Within r²SCAN, YRh2Zn4 intermetallic (P42/mnm) is found to have a volume of 16.2 Å³ per atom.

Within r²SCAN, Y2Ru3Al (R-3m) is found to have a volume of 18.0 Å³ per atom.

La2Ir4ZnSn3 (P-4m2) was studied in r²SCAN, where its volume equals 21.2 Å³ per atom.

VWMo2 intermetallic (P4/mmm) was studied in r²SCAN, where its volume equals 15.1 Å³ per atom.

Within r²SCAN, barium palladium chromium oxide (Ba2PdCrO6) (P-3m1) is found to have a volume of 14.2 Å³ per atom.

sodium silver cobalt bromide (NaAgCoBr4) (I-4) was studied in r2SCAN+U+rVV10, where its volume equals 29.6 Å³ per atom.

thallium barium titanium fluoride (Tl2BaTiF8) (P2/m) was studied in r²SCAN, where its volume equals 18.5 Å³ per atom.

Within r2SCAN+rVV10, C7H9BrClNO4 (P-1) is found to have a volume of 10.6 Å³ per atom. Measurements on C7H9BrClNO4 (P-1) find a volume of 11.36 Å³/atom (298 K, diffraction).

Within r2SCAN+rVV10, Au2SiTe4 (I-42m) is found to have a volume of 29.4 Å³ per atom.

Within r2SCAN+rVV10, vanadocene (C10H10V) is found to have a volume of 9.3 Å³ per atom. As measured, it has a volume of 9.88 Å³/atom (108 K, diffraction).

LiIn5I6 (C2/m) was studied in r2SCAN+rVV10, where its volume equals 36.2 Å³ per atom.

HfK2Sb2O6 (P-3m1) was studied in r2SCAN+rVV10, where its volume equals 18.6 Å³ per atom.

Mg14ZrCu intermetallic (P-6m2) was studied in r²SCAN, where its volume equals 21.5 Å³ per atom.

Mn3Pd2Au3 intermetallic (P-62m) was studied in r²SCAN, where its volume equals 16.1 Å³ per atom.

Within r²SCAN, strontium platinum copper silicide (Sr2Pt3CuSi4) (P-4m2) is found to have a volume of 18.1 Å³ per atom.

Sc2Lu2Si2C (I4/mmm) was studied in r²SCAN, where its volume equals 19.7 Å³ per atom.

Within r²SCAN, titanium niobium selenide (Ti2NbSe4) (C2/m) is found to have a volume of 20.3 Å³ per atom.

Within r²SCAN, yttrium nickel indium germanide (Y7Ni5In6Ge3) (P-6) is found to have a volume of 20.7 Å³ per atom.

Within r²SCAN, calcium hafnium tantalum nitride (Ca3Hf3TaN8) (R-3m) is found to have a volume of 13.5 Å³ per atom.

iron gold telluride (FeAuTe4) (C2/m) was studied in r2SCAN+rVV10, where its volume equals 25.5 Å³ per atom.

Within r2SCAN+rVV10, RuV5Te12 (C2/m) is found to have a volume of 25.9 Å³ per atom.

Ce3BO3S3 (P-1) was studied in r²SCAN, where its volume equals 18.6 Å³ per atom.

Within r²SCAN, calcium aluminum silicide (Ca2AlSi3) (Imm2) is found to have a volume of 21.0 Å³ per atom.

tin selenide (SnSe) (P63/mmc) was studied in r2SCAN+rVV10, where its volume equals 27.1 Å³ per atom. As measured, SnSe (Fm-3m) has a volume of 27.27 Å³/atom (diffraction).